DFT results

crystal, symmetry, case, theory, volume [Å³/atom], experimental value
HgCd2Sn2Te5, Imm2, -, PBEsol, 28.5, -
PtNiAgAl3, P4mm, -, HSE06, 14.2, -
FSeY, P6_3/mmc, -, LDA, 17.1, FSeY (Pnma): volume = 21.28 Å³/atom (diffraction)
CaYRh2, P4/mmm, -, PBEsol, 19.3, -
B2NP, I-42d, -, LDA, 8.3, -
PtSrTa, P4/nmm, -, r2SCAN, 25.6, -
BaHfP2O8, P-3m1, +1.5% biaxial strain in the (0001) plane, PBEsol, 15.2, -
ordered PbGe0.5Sn0.5, Pmm2, -, HSE06, 35.2, -
ordered AlP0.8As0.2, I-4, at 2 GPa, r2SCAN, 20.5, -
Cu7Si, Fm-3m, uniaxially strained by +1% along [110], r2SCAN-L, 11.8, -
Sc2IrNi3, R-3m, -, AM05, 13.9, -
BaPtAl3, I4mm, -, PBEsol, 21.7, -